SnCO₄ (No. 82) / PBE0@PBE / computed direct band gap 5.622 eV
Sr2TiPbO6 (P4/mmm), on the lattice of Ba2TiPbO6 / DFT (r2SCAN) / computed VBM–CBM gap 0.36 eV
BiPO₄ (No. 63), +2.25% biaxial (010) strain at constant perpendicular cell length / DFT (PBEsol) / average nearest-neighbor distance 1.686 Å / distance from bismuth to the closest atom in its first coordination shell 2.362 Å / largest Bi–ligand distance in the first coordination shell 2.721 Å
NaNO2 (Imm2), +1% uniaxial strain along [010] / PBEsol+D3 / electron band mass 2.86 m_e
Zn2SeTe (R3m), +3% uniaxial strain along [0001], other dimensions held / SevenNet-0 (machine-learned potential) / strain energy per atom 5.834 meV atom⁻¹ / applied uniaxial stress (σ > 0 for tension) 2.274 GPa
CsCl-type MnAu, -1.5% equibiaxial strain in (111) / WC / net spin moment 0.00 μB/atom
ordered CdW₀.₅Mo₀.₅O₄ (No. 3), -2.4% axial strain in the [001] direction / DFT (PBEsol) / mean atomic volume 12.3 Å³/atom
Mo₂Ru₃ (No. 164) / DFT (r2SCAN) / mean atomic volume 14.5 Å³/atom
cubic perovskite PbZrO₃ / DFT (LDA) / Hill-averaged shear modulus GH 86.10 GPa / Young's modulus (Voigt–Reuss–Hill average) 223.1 GPa / elastic stiffness coefficient c11 356.5 GPa / elastic stiffness coefficient c12 94.26 GPa / elastic stiffness coefficient c44 64.56 GPa; vs measured: C11 = 180.3 GPa (cubic perovskite, single crystal, paraelectric phase, softened close to the antiferroelectric transition temperature, Brillouin light scattering), C44 = 71.3 GPa (cubic perovskite, single crystal, paraelectric phase, about 151 K above the antiferroelectric transition, Brillouin light scattering)
AgCuCl₂ (No. 156) / DFT (LDA) / E_form -0.50 eV per atom
Ta₂O₅ (No. 12), +2% equibiaxial strain in (100) / PET-OMat-S (machine-learned potential) / strain energy per atom 6.284 meV atom⁻¹ / average in-plane stress (tensile positive) 2.609 GPa
galena (PbS) (Fm-3m), +2.4% shear strain between [001] and [110] / r2SCAN+SOC / strain energy per atom 0.959 meV atom⁻¹ / shear stress 0.460 GPa
ordered KTa₀.₅Nb₀.₅O₃ (No. 160) / HSE06@PBE / computed VBM–CBM gap 3.85 eV; vs measured: KTa0.5Nb0.5O3 (alloy): band gap = 3.6 eV
ordered BiSbSe₀.₅Te₂.₅, two-dimensional (2D) nanosheet, uniaxial Δa/a0 = +1.5%, with a the shortest lattice vector / HSE06+D3(BJ) / ionization potential 5.42 eV
Ta₃W₂Cr₃N₄ (No. 99), +2.4% equibiaxial strain in (001) / PET-OMAD-S (machine-learned potential) / strain energy per atom 26.78 meV atom⁻¹ / average in-plane stress (tensile positive) 15.03 GPa
SnSi4Ge5 (Cm), +4.5% uniaxial strain along [001], other dimensions held / GFN1-xTB (tight binding) / computed VBM–CBM gap 0.26 eV
Ba2TiTaO6 (P4/mmm) / MACE-MPA-0 (machine-learned potential) / frequency of the lowest Γ-point optical mode (negative values denote imaginary frequencies) 96.77 cm^-1
MgCr₂O₄ (No. 141), +1% equibiaxial strain in (001) / DFT (r2SCAN) / net spin moment 0.00 μB/atom
Se (Pmma), +2.4% biaxial strain in the (100) plane / vdW-DF2 / density of electronic states g(E) within roughly 0.2 eV on either side of the Fermi level 0.689 states/eV per atom / strain energy per atom 5.981 meV atom⁻¹ / average in-plane stress (tensile positive) 1.505 GPa
BaMgHfZrO₆ (No. 47) / SevenNet-l3i5 (machine-learned potential) / mean atomic volume 14.5 Å³/atom
C15 ScAl₂ (No. 227) / DFT (PBE) / density of electronic states g(E) within roughly 0.2 eV on either side of the Fermi level 0.612 states/eV per atom
LaYAl₂O₆ (No. 121), +1.6% axial strain in the [100] direction / SevenNet-0 (machine-learned potential) / strain energy per atom 2.042 meV atom⁻¹ / applied uniaxial stress (σ > 0 for tension) 3.780 GPa
LiNbO3 (C2/m), +1% uniaxial strain along [010] / r2SCAN+rVV10 / mean atomic volume 11.8 Å³/atom; vs measured: unstrained LiNbO3 (R3c): volume = 10.62 Å³/atom (293 K, diffraction)
ZrSn₃S₄Se₄ (No. 156), +2.4% equibiaxial strain in (0001) / optB86b-vdW / computed direct band gap 0.707 eV